- K2Sb2SSe3 in P1, No. 1, at 8 GPa: HSE12s theoretical lowest direct bandgap 1.247 eV
- In4GaP4As in I-4m2, No. 119: r2SCAN theoretical lowest direct bandgap 0.880 eV
- Ga6S2OSe6 in Imm2, No. 44: HSE06 theoretical lowest direct bandgap 2.744 eV
- SnGe3Se3Te in Pm, No. 6: GW (G0W0@PBE) theoretical lowest direct bandgap 0.979 eV
- La2GeBr2 in P-3m1, No. 164: HSE12s theoretical lowest direct bandgap 0.708 eV
- GeSi4C5 in P3m1, on the lattice of SnSi4C5: HSE06 theoretical lowest direct bandgap 3.978 eV
- SrCaBi4O8 in Cm, No. 8: HSE06+D3 theoretical lowest direct bandgap 4.004 eV
- Cs4RbLiO2Se in P4/mmm: HSE06 theoretical lowest direct bandgap 1.917 eV
- NaCaLuH6 in P-6: optB86b-vdW theoretical lowest direct bandgap 3.689 eV
- CdBeZn2S4 in I-42m, No. 121: HSE06 theoretical lowest direct bandgap 3.504 eV, median optical excitation energy 7.518 eV
- tin monoxide (SnO) in I4/m, No. 87, +2.4% biaxial strain in the (100) plane: r2SCAN+rVV10 theoretical lowest direct bandgap 1.594 eV [measured: unstrained SnO (P4/nmm): smallest direct gap 2.5 eV]
- Sc2GeSe4 in C2/m, No. 12: SCAN0 theoretical lowest direct bandgap 2.452 eV
- SrAg2S2 in I41/amd, No. 141: MN12-SX theoretical lowest direct bandgap 3.161 eV
- C4H12Si in Pnma, No. 62: DD-PBE0 theoretical lowest direct bandgap 9.549 eV
- K2ZrCl4Br2 in I4/m, No. 87: HSE06 theoretical lowest direct bandgap 4.609 eV, Hill-averaged shear modulus G_H 4.60 GPa, Hill-averaged Young's modulus 11.66 GPa, elastic stiffness constant C11 12.93 GPa, elastic stiffness constant C12 3.45 GPa, elastic stiffness constant C13 6.88 GPa
- Al3BAs3Sb in Amm2, -3% uniaxial strain along [001], other dimensions held: r2SCAN theoretical lowest direct bandgap 1.038 eV
- chalcopyrite silver aluminum sulfide: B1WC theoretical lowest direct bandgap 3.065 eV, ΔE relative to Ama2 -104.7 meV atom⁻¹ [measured: band gap 3.13 eV (single crystal, room-temperature gap)]
- Na2TlNbO4 in I-42m: HSE06 theoretical lowest direct bandgap 4.734 eV
- TiSHCl in R3m, No. 160, +1.6% biaxial strain in the (0001) plane: B1WC theoretical lowest direct bandgap 2.314 eV
- NbVO5 in Cc, No. 9: r2SCANh theoretical lowest direct bandgap 3.251 eV
- SnPtS4 in P-4m2, +2% uniaxial strain along [001]: r2SCANh theoretical lowest direct bandgap 2.427 eV
- PbHg3S2Se2 in Fmm2, No. 42: HLE16 theoretical lowest direct bandgap 1.784 eV
- Rb2Cu2STe in Amm2, No. 38, +1.5% uniaxial strain along [010]: DD-RSH-CAM theoretical lowest direct bandgap 3.537 eV
- Mg3Zn4Te7 in Cm, No. 8: M05-2X theoretical lowest direct bandgap 4.797 eV
- Pb4MgS5 in I4, No. 79: HSE06 theoretical lowest direct bandgap 1.750 eV, orientationally averaged effective hole mass (harmonic average) 0.321 m₀
- C2H14F4O5SZr in P-1, No. 2: LDA theoretical lowest direct bandgap 4.381 eV
- Mg3Hg4Se2Te5 in R3m, No. 160, at 6 GPa: HSE06 theoretical lowest direct bandgap 0.793 eV
- ZrPt2S6 in C2/m, No. 12, -1.5% uniaxial strain along [010]: CAM-B3LYP theoretical lowest direct bandgap 4.765 eV
- Sr3Ga2As4 in C2/c, No. 15, +1.6% biaxial strain in the (100) plane, other dimensions held: HSE06 theoretical lowest direct bandgap 1.394 eV, strain energy 4.268 meV atom⁻¹, ⟨σ_∥⟩ (tension positive) 1.696 GPa
- CaMgV2O7 in C2, No. 5: HSE06 theoretical lowest direct bandgap 4.888 eV, Hill-averaged shear modulus G_H 26.04 GPa, Hill-averaged Young's modulus 71.03 GPa, ν_VRH 0.364, polycrystalline longitudinal sound velocity 6.194 km s⁻¹, aggregate shear-wave velocity V_S 2.867 km s⁻¹
- In3B2As4Sb in Cm: HSE06 theoretical lowest direct bandgap 0.590 eV
- LaBiO4 in C2/c: PBEsol theoretical lowest direct bandgap 0.966 eV